Crystal & Symmetry & System & Theory & Remark & Result & experimental value \\
\hline
tetragonal tetrapalladium sulfide & P-421c & uniaxially strained by -1% along [110] & PBEsol & - & volume per atom 14 Å³/atom & - \\
tetradymite-type Sb2SeTe2 & R-3m & at 4 GPa & vdW-DF3-opt2 & without LO-TO splitting & highest phonon wavenumber at q = 0 (without LO–TO splitting) 184 cm-1 & Sb2SeTe2 (rhombohedral tetradymite-type, R-3m) at ambient pressure: highest zone-centre phonon = 168 cm⁻¹ (300 K, polarised micro-Raman) \\
NbVRh2Pt2Zn2 & C222 & - & HSE06 & - & net magnetic moment μ 0.2 μB per atom & - \\
cubic RbKS & F-43m & - & PET-MAD-S 1.6 (machine-learned potential) & - & lowest optical-branch frequency at the BZ center (negative for an imaginary mode) 101.8 cm-1 & - \\